Calculated properties

DFT-PBEsol gives SrFe2O3 [Cmmm, no. 65] a magnetic moment of 0.95 μB/atom.
DFT-PBEsol predicts that the (11-20) surface of Hg3Zn2SeTe4 [R3m] (8.8 Å film) has an ionization energy of 5.11 eV.
DFT-r2SCAN gives an ultrathin sheet of WMo2S6 [Cm, no. 8] (2 layers) (remark: doubtful) an ionization energy of 5.59 eV.
Measurements on TiBr4 (Pa-3) find a formation enthalpy of -616.5 kJ/mol (powder, 298.15 K, calorimetry of the direct reaction of titanium with bromine). MACE-MPA-0 (machine-learned potential) predicts that TiBr4 [C2/c] (remark: doubtful: it includes the strain energy of another functional's geometry) has an E_form of -1.34 eV atom⁻¹.
DFT-PBEsol gives AgTe2Se [I4/mmm] a density of states within about 0.4 eV of the Fermi energy of 0.406 states/eV per atom and a highest Γ-point phonon frequency of the simulation cell of 152.1 cm-1.
As measured, K2NiF4 (I4/mmm) has an ordered moment of 2 μB (K2NiF4 type, for Ni). AM05 predicts that K2NiF4 [I4/mmm, no. 139] has a maximum local spin moment of 1.511 μB.
PET-MAD-S 1.6 (machine-learned potential) gives ordered Si0.5Sn0.5 [P3m1, no. 156] an average volume per atom of 27.3 Å³/atom.
HSE06@PBE gives rhombohedral CsGeCl3 [R3m, no. 160] a calculated direct band gap of 2.681 eV.